First-principles data

* SnGe in No. 186: rev-vdW-DF2 volume 30.3 Å3/atom
* B20 PtGa, Si-for-Ga substitution, substituted fraction x = 1/16: r2SCAN meta-GGA (remark: doubtful: it includes the strain energy of another functional's geometry) energy of substitution 0.16 eV
* Zn4SnSiO8 in No. 82, neutral Zn vacancy defect, 28 atoms/cell: DFT (PBEsol) net spin magnetisation per cell 2 Bohr magnetons, maximum local spin moment 0.257 Bohr magnetons
* RuB2 in No. 59, Ni-for-Ru substitution, substituted fraction x = 1/8: WC N(E) within ~0.4 eV of E_F 0.303 states/eV per atom
* (110) CuAl3 surface in No. 123, 5.9-Å-thick slab: DFT (PBEsol) calculated electronic band gap 0.00 eV
* (110) Fe surface in No. 225, 8.4-Å-thick slab: DFT (PBEsol) (remark: doubtful) vacuum work function 4.52 eV; vs experimental value: Fe (phase not stated): work function = 4.5 eV (single crystal, (110) face, stepped surface)
* Zr6C2PN in No. 146: optB88-vdW volume 16.5 Å3/atom
* MgH4ZnO4 in No. 10, isolated sheet, 1-layer-thick film: HSE06@PBE calculated minimum direct band gap 4.440 eV
* Sc7InN8 in No. 12, Hf-for-Sc substitution (site 4 of 4), substituted fraction x = 1/21: DFT (PBEsol) (remark: doubtful: it includes the strain energy of another functional's geometry) energy of substitution -0.52 eV
* NbWSSe3 in Pm: PBE+D3(BJ) (remark: doubtful) N(E) within ~0.4 eV of E_F 0.458 states/eV per atom
* Sn5SiGe6 in No. 156: PBEsol+D3(BJ) ΔH_f 0.10 eV/atom
* C in R-3m, sheet, 2 layers: rev-vdW-DF2 cleavage energy 0.37 J m⁻²
* NbW2S3Se3, neutral Se vacancy defect (next to 3 W) in a sheet, 27 atoms/cell: DFT (PBEsol) N(E) within ~0.4 eV of E_F 0.361 states/eV per atom
* NbSiC2 in No. 186, neutral O interstitial defect, 32 atoms/cell: SCAN N(E) within ~0.4 eV of E_F 0.331 states/eV per atom
* Cd2SSe in No. 123: r2SCAN meta-GGA (remark: doubtful) N(E) within ~0.4 eV of E_F 0.051 states/eV per atom
* HfTiV2O8 in No. 3: r2SCAN meta-GGA magnetic moment 0.17 μ_B/atom
* Mo2Se3Te in P3m1, neutral Mo vacancy (next to 3 Se and 3 Te), 24-atom cell, from the pure elements: PET-OMat-S+D3(BJ) (machine-learned potential) energy of formation 3.54 eV
* Mo5Ge3 in No. 140: DFT (PBE) N(E) within ~0.4 eV of E_F 0.684 states/eV per atom
* Al2NP in No. 156: DFT-LDA unit cell dimension a 3.438 Å, unit-cell parameter c 5.739 Å
* NbSi2C3 in No. 156, neutral Si vacancy defect (site 2 of 2), 24-site supercell, all Δμ = 0 relative to the elemental phases: PET-OMAD-S (machine-learned potential) energy of formation 6.14 eV
* (001) MnFeO2 surface in No. 141, 8.9-Å-thick slab: DFT-LDA vacuum work function 3.85 eV
* Bi4AsTe4Cl in No. 12, isolated sheet, 2-layer: RPBE+D3 EA 4.55 eV
* IrO2 in No. 136: DFT (PBEsol) N(E) within ~0.4 eV of E_F 0.481 states/eV per atom
* CuPt-type InGaAs2, Pb-for-In substitution, substituted fraction x = 1/7: PBE+D3(BJ) (remark: doubtful: it includes the strain energy of another functional's geometry) energy of substitution 1.30 eV
* (010) SnSiO4 surface in No. 65, 6.4-Å-thick slab: SevenNet-l3i5 (machine-learned potential) γ_surf 0.95 J m⁻²
* PtSTe in P63mc, sheet, 5 layers: DFT-LDA (remark: doubtful) vacuum work function 4.51 eV
* SiS2 in No. 137, isolated sheet, 3-layer: rSCAN m_h* (harmonic average over directions) 0.624 m0
* InGaPAs in Pmm2, Sn substituting for In, 1 in 8: DFT (PBE) unit cell dimension a 4.146 Å, length of lattice vector b 4.144 Å, unit-cell parameter c 5.886 Å, average distance from the dopant site to its 4 nearest neighbors 2.618 Å, atomic volume change ΔΩ/Ω_0 1.122 %
* Zr3TaSe8 in No. 10, isolated sheet, 2-layer: PBE+D3(BJ) avg. NN distance r_NN 2.642 Å, geometric thickness (center to center of the outermost atoms) 9.368 Å, average layer-to-layer distance 6.069 Å
* VCoSi in No. 62: RPBE N(E) within ~0.4 eV of E_F 0.735 states/eV per atom
* monoclinic Li2MnO3: PBEsol+U calculated max. energy gap near E_F 2.479 eV, calculated HOMO-LUMO gap 2.479 eV; vs experimental value: optical gap = 2.03 eV (roughly, at an unstated temperature, from the optical absorption edge)
* Hf2S3Se in Cm, sheet, 1 layer: r²SCAN+D3(BJ)+SOC valence band maximum below the vacuum level 6.28 eV